DFT results

We ran rev-vdW-DF2 on r-BN (R3m) (at 1 GPa) and found that its average volume per atom is 8.6 Å³ per atom. When BN (F-43m) at ambient pressure is measured, the volume is 5.91 Å³/atom (diffraction).
When chalcopyrite silver indium telluride (-0.8% biaxial strain in the (100) plane) is calculated with DFT-r2SCAN, the lowest zone-centre optic mode frequency (negative when imaginary) is 28.15 1/cm.
When trigonal Zr2PdPt3Al2 (P3m1) (on the lattice of Zr2PdNi3Al2) is calculated with HISS, the mean density of states in a window of roughly ±0.2 eV centred on E_F is 0.384 states/eV per atom.
We ran DFT-r2SCAN on triclinic AgCuCdSnSeS3 (P1) (+1.5% biaxial strain in the (010) plane) (remark: without LO-TO splitting) and found that its highest phonon wavenumber at q = 0 (without LO–TO splitting) is 311 1/cm.
When orthorhombic MoCo2 (Cmcm) is calculated with DFT-PBEsol, the elastic-constant Debye temperature T_D is 532.0 K.
We ran DFT-HSE06 on ZnGePAs (Cm) and found that its mean density of states in a window of roughly ±0.4 eV centred on E_F is 0.038 states/eV per atom.
When rock-salt magnesium selenide (-3% uniaxial strain along [111], other dimensions held) is calculated with DFT-r2SCAN, the mean NN distance is 2.705 Å, the shortest Mg–neighbor distance in the first coordination shell is 2.705 Å and the distance from magnesium to the furthest atom in its first coordination sphere is 2.705 Å.
When monoclinic Y6Sb3Te2Se (C2/m) is calculated with DFT-PBEsol, the average volume per atom is 27.5 Å³ per atom.
We ran DFT-r2SCAN on VMo2 (I4/mmm) and found that its B_0 is 249 GPa.
When orthorhombic lithium metagermanate (Cmc2_1) is calculated with DSH, the computed bandgap energy is 7.71 eV. When it is measured, the optical gap is 6.0 eV.
When orthorhombic ordered AlSBr0.5I0.5 (Pmm2) is calculated with MACE-MPA-0+D3(BJ) (machine-learned potential), the lowest zone-centre optic mode frequency (negative when imaginary) is 62.43 1/cm.
When ScAlPAs (P-4m2) is calculated with DFT-r2SCAN, the formation energy from the elements is -0.84 eV/atom.
We ran DFT-PBEsol on monoclinic Rb2OsO2F4 (C2/m) (+1.5% shear strain between [010] and [100]) and found that its energy relative to the unstrained structure is 0.171 meV/atom and its τ is 0.223 GPa.
We ran MS-B86bl on hexagonal BaPd3Au2 (P6/mmm) and found that its average volume per atom is 20.3 Å³ per atom.
We ran DFT-PBEsol on V2Al5Zn (Cmmm) and found that its polycrystalline shear wave velocity is 4.755 km/s and its elastic-constant Debye temperature T_D is 643.0 K.
We ran DFT-PBEsol on rhombohedral BaPO3 (R3m) and found that its computed smallest direct gap is 1.265 eV.
When tetragonal NbRh2Zn (I4/mmm) is calculated with PET-OMAD-S (machine-learned potential), the formation energy from the elements is -0.52 eV/atom.
When rhombohedral CrIr3 (R-3m) is calculated with MACE-MPA-0 (machine-learned potential), the highest phonon frequency at q = 0 for the cell used in the calculation is 215.3 1/cm.
We ran DFT-r2SCAN on triclinic Mg6SO3Se2 (P1) (at 3 GPa) (remark: without LO-TO splitting) and found that its highest phonon wavenumber at q = 0 (without LO–TO splitting) is 622 1/cm.
When orthorhombic Rb2Na2HfS4 (C222) is calculated with DFT-PBEsol, the average ε_∞ is 3.197 and the directionally averaged long-wavelength refractive index is 1.788.
When cubic V3W5 (Im-3m) is calculated with DFT (LDA), the mean density of states in a window of roughly ±0.2 eV centred on E_F is 0.498 states/eV per atom.
When Ga3AlAs2Sb2 (Pmm2) (+0.8% biaxial strain in the (100) plane) is calculated with MACE-MPA-0+D3(BJ) (machine-learned potential) (remark: without LO-TO splitting), the highest phonon wavenumber at q = 0 (without LO–TO splitting) is 324 1/cm.
We ran SOGGA11 on tetragonal Rh2AgCu3 (P4/mmm) (on the lattice of Rh2AgZn3) and found that its magnetic moment per atom is 0.24 Bohr magnetons per atom.
When orthorhombic Rb3Ag2I5 (Immm) is calculated with DFT-PBEsol, the formation energy from the elements is -1.11 eV/atom.
When NaCl-type indium arsenide is calculated with DFT-HSE06 (remark: without LO-TO splitting), the highest phonon wavenumber at q = 0 (without LO–TO splitting) is 112 1/cm. In experiments on InAs (F-43m), the highest zone-centre phonon is 221.8 cm⁻¹ (polycrystal, 295 K, micro-Raman).
We ran TASK on tetragonal AgZn2BO4 (I-42m) and found that its reciprocal of the direction-averaged inverse hole effective mass is 1.445 mₑ.
We ran DFT-r2SCAN on tetragonal Ba2CaScSb2 (P-4m2) and found that its lowest zone-centre optic mode frequency (negative when imaginary) is 46.30 1/cm.
We ran TASK on hexagonal ordered InGa0.5Al0.5O3 (P-6m2) and found that its electron effective mass is 0.30 mₑ.
When tetragonal AgCuCdGeSe4 (I-4) is calculated with PET-OMat-S (machine-learned potential), the B_0 is 51 GPa.
When orthorhombic Nb2Pd3 (Immm) (+1.5% uniaxial strain along [010]) is calculated with MACE-MPA-0 (machine-learned potential), the lowest zone-centre optic mode frequency (negative when imaginary) is 63.33 1/cm.
We ran DFT-r2SCAN on trigonal Hf2TiSiC4 (P3m1) (at 4 GPa) and found that its average volume per atom is 13.5 Å³ per atom.
When monoclinic K2CaCl4 (C2/m) (+2% biaxial strain in the (010) plane) is calculated with DFT (LDA), the energy relative to the unstrained structure is 2.353 meV/atom and the average of the two in-plane principal stresses (tension taken as positive) is 0.810 GPa.